Simulation summary

Within GW (G0W0 from PBE), cubic zinc selenide (ε_biax = +1% in the (111) plane) is found to have a calculated band gap Eg of 2.0 eV. Experiment gives unstrained ZnSe (F-43m) a band gap of 2.7 eV (bulk).
Within revPBE, InGa4BN6 in Cm is found to have a calculated band gap Eg of 1.6 eV.
Within DFT (r2SCAN), PdIr₂GeSi₂ in P4mm, tetragonal (under 4 GPa) is found to have a calculated band gap Eg of 0.0 eV.
Within DFT (r2SCAN), Ga₇P₄As₃ in Cm, monoclinic (at the lattice parameters of In₇P₄As₃) is found to have a calculated band gap Eg of 0.0 eV.
GaAlAsSb in C2/m, monoclinic was studied in PW91, where its calculated band gap Eg equals 0.0 eV.
Within DFT-PBE, Sn₂GeSi in Pm, monoclinic (shear strain of +3.6% between the [010] and [100] directions) is found to have a calculated band gap Eg of 0.0 eV.
Within HSE06@PBE, Ga₅In₃N₈ in P3m1, trigonal is found to have a calculated band gap Eg of 1.5 eV.
Sc2GaAlO6 in P-6m2 (at 12 GPa) was studied in hybrid DFT (HSE06), where its calculated band gap Eg equals 5.6 eV.
Within hybrid DFT (HSE06), barium dititanate in C2, monoclinic is found to have a calculated band gap Eg of 3.6 eV. When it is measured, the band gap is 3.4 eV (single crystal, optical absorption edge).
Cs₂HgF₄ in I4/mmm, tetragonal was studied in B3LYP, where its calculated band gap Eg equals 4.0 eV.
Within rev-vdW-DF2, BaVO₂S in Pmm2, orthorhombic is found to have a calculated band gap Eg of 0.0 eV.
Zn₅Se₂Te₃ in Cm, monoclinic was studied in HSE06@PBE, where its calculated band gap Eg equals 1.9 eV.
Within HSE06@PBE, W₂S₃Te in P3m1, trigonal is found to have a calculated band gap Eg of 1.0 eV.
Within HSE06@PBE, cubic silicon nitride (under 3 GPa) is found to have a calculated band gap Eg of 4.8 eV. Measurements on Si3N4 (γ, spinel, Fd-3m) at ambient pressure find a band gap of 5.05 eV.
MgZn₂Te₃ in Imm2, orthorhombic was studied in HSE06@PBE, where its calculated band gap Eg equals 2.4 eV.
Within WC, PbHgSeTe in P3m1 is found to have a calculated band gap Eg of 0.0 eV.
Cu₂CdSnO₄ in P312, trigonal (ε_biax = +2% in the (10-10) plane) was studied in DFT (r2SCAN), where its calculated band gap Eg equals 0.0 eV.
ZrWO₅ in I4mm, tetragonal was studied in DFT-PBE, where its calculated band gap Eg equals 1.4 eV.
Within DFT (LDA), LaFeAl2O6 in I-42m (remark: not the ground state) is found to have a calculated band gap Eg of 0.5 eV.
Mo₃VSe₄Te₄ in Cm, monoclinic (uniaxial [100] strain of +0.5%) was studied in rev-vdW-DF2, where its calculated band gap Eg equals 0.0 eV.
Within HSE06@PBE, a sheet of CaI2 is found to have a calculated band gap Eg of 5.1 eV.
LuYO3 in P3m1 (on the lattice of LaYO3) was studied in HSE06@PBE, where its calculated band gap Eg equals 5.3 eV.
cobalt antimony sulfide in P2₁3, cubic was studied in PW91, where its calculated band gap Eg equals 0.5 eV. In experiments on CoSbS (Pbca), the band gap is 0.69 eV (polycrystal, Arrhenius slope of the intrinsic resistivity above 700 K).
Within DFT-PBEsol, Fe₃Co₂Pt in P-3m1, trigonal is found to have a calculated band gap Eg of 0.0 eV.
Within DFT-PBEsol, ZrNbSi2 in Pmmm (at 10 GPa) is found to have a calculated band gap Eg of 0.0 eV.
Within DFT-PBE, TaNb₂VO₁₀ in Pm, monoclinic (ε = -1.5% along [100], all other strain components zero) is found to have a calculated band gap Eg of 1.5 eV.
Within DFT (r2SCAN), a sheet of MnSb2F12 (-0.75% uniaxial strain in its plane, at right angles to a shortest lattice vector) is found to have a calculated band gap Eg of 2.9 eV.
CsCu₃O₂ in P-3m1, trigonal was studied in PBEsol+U, where its calculated band gap Eg equals 1.7 eV.
Within DFT-PBEsol, monoclinic Gd2O3 in C2/m (-3.6% biaxial strain in the (001) plane, other dimensions held) is found to have a calculated band gap Eg of 2.9 eV. As measured, Gd2O3 (C2/m) has an optical gap of 5.1 eV (roughly, at an unstated temperature, by electron energy-loss spectroscopy, on a thinned polycrystal).
zinc-blende cadmium sulfide (ε = +1.5% along [111], all other strain components zero) was studied in RPBE, where its calculated band gap Eg equals 1.1 eV. As measured, unstrained CdS (zincblende, F-43m) has a band gap of 2.4 eV (300 K, direct).
In₂BN₃ in P3m1, trigonal was studied in DFT (r2SCAN), where its calculated band gap Eg equals 0.5 eV.
In2Al3P5 in Imm2 (+1% biaxial strain in the (100) plane) was studied in DFT-PBE, where its calculated band gap Eg equals 1.3 eV.